Calculated properties

PBEsol predicts that BaSiSb2 [P3m1, trigonal] has an E_f of 0.05 eV per atom. WC gives YTaO4 [P-4m2, tetragonal] (remark: doubtful: it includes the strain energy of another functional's geometry) an E_f of -3.25 eV per atom. Measurements on YTaO4 (M' monoclinic, P2/c) find a formation enthalpy of -2067 kJ/mol, or -3.571 eV/atom (powder, 298 K, oxide melt solution calorimetry with literature oxide enthalpies). LAK predicts that PtGe4 [P4/nbm, tetragonal] (remark: doubtful: it includes the strain energy of another functional's geometry) has an E_f of 0.14 eV per atom. PET-OMAD-S (machine-learned potential) predicts that AlInN2 [P-6m2] (remark: doubtful: it includes the strain energy of another functional's geometry) has an E_f of 0.01 eV per atom. rSCAN predicts that Ag6GaSb [Pmm2, orthorhombic] (remark: doubtful: it includes the strain energy of another functional's geometry) has an E_f of 0.03 eV per atom. LDA predicts that Ga2SbBr [P-6m2, hexagonal] (remark: doubtful: it includes the strain energy of another functional's geometry) has an E_f of -0.16 eV per atom. PET-OMAD-S (machine-learned potential) gives InGaAlAs3 [Cm, monoclinic] (57% unlike-species pairs, Cm ordering) an E_f of -0.30 eV per atom. MACE-MPA-0 (machine-learned potential) predicts that Bi2OTe2 [P4/nmm, tetragonal] has an E_f of -0.55 eV per atom. revPBE+D3(BJ) gives AuAg3 [R-3m] (remark: doubtful: it includes the strain energy of another functional's geometry) an E_f of -0.03 eV per atom. SevenNet-l3i5 (machine-learned potential) predicts that MoCoSi4 [P4/mmm, tetragonal] has an E_f of -0.37 eV per atom. rev-vdW-DF2 gives Ga2PCl [P-6m2, hexagonal] an E_f of -0.32 eV per atom. PET-MAD-S 1.6 (machine-learned potential) gives CsBr2Cl [P4/mmm, tetragonal] an E_f of -1.23 eV per atom. PBE+D3(BJ) predicts that Pt4S3Se3Te2 [Pm, monoclinic] has an E_f of -0.38 eV per atom. SevenNet-0 (machine-learned potential) gives IrNiSi2 [Pmn2_1, orthorhombic] (remark: doubtful: it relaxed to a cell whose proportions differ from the given one's by over 8%) an E_f of -0.64 eV per atom. PBEsol predicts that LiSbS3 [R3c, rhombohedral] (remark: doubtful: it includes the strain energy of another functional's geometry) has an E_f of -0.40 eV per atom. TPSS predicts that HfWO4 [P2_1, monoclinic] (remark: doubtful: it includes the strain energy of another functional's geometry) has an E_f of -2.55 eV per atom. PET-MAD-S 1.6 (machine-learned potential) predicts that Ta2NbMo2C5 [I4/mmm, tetragonal] has an E_f of -0.39 eV per atom. PBE predicts that Cu5NiSn2 [Pmm2, orthorhombic] has an E_f of -0.02 eV per atom. PBE+U gives SnNiBO4 [Cmce] an E_f of -1.93 eV per atom. r²SCAN gives Pt3Co5Si8 [Cm, monoclinic] (remark: doubtful: it includes the strain energy of another functional's geometry) an E_f of -0.54 eV per atom. PW91 predicts that KScNb2O6 [P4/mmm, tetragonal] has an E_f of -2.68 eV per atom. PBEsol gives AuNi3Sn4 [C2/m, monoclinic] an E_f of -0.18 eV per atom. r²SCAN predicts that ZrWO5 [I4mm] has an E_f of -2.74 eV per atom. PBE predicts that CuPt-type In0.5Al0.5P has an E_f of -0.40 eV per atom.